DFT results

| crystal | symmetry | case | theory | remark | average volume per atom [Å3/atom] | measured |
|---|---|---|---|---|---|---|
| NaO | P$\bar{6}$m2, hexagonal | - | AM05 | - | 13.0 | NaO (P-62m): volume = 12.40 Å³/atom (diffraction) |
| Zr$_6$Cr$_3$IrPt$_2$ | Cmmm, orthorhombic | - | HSE06 | doubtful | 18.3 | - |
| Y$_2$Se$_2$Te | Immm, orthorhombic | - | PBEsol | - | 30.9 | - |
| Ni$_2$Ga$_2$Si | P$\bar{3}$m1, trigonal | - | PBEsol | - | 13.0 | - |
| YSc$_3$Ge$_4$ | Cm, monoclinic | - | r2SCAN | - | 20.0 | - |
| Be$_2$PN$_3$ | Cmc2$_1$, orthorhombic | uniaxial strain ∥ [001]: -0.75% | PBEsol | - | 7.8 | - |
| RuAuZnSn | F$\bar{4}$3m, cubic | - | optB88-vdW | - | 16.9 | - |
| Ba$_3$CaFe$_2$S$_9$ | P3m1, trigonal | - | PBEsol | not the ground state | 21.6 | - |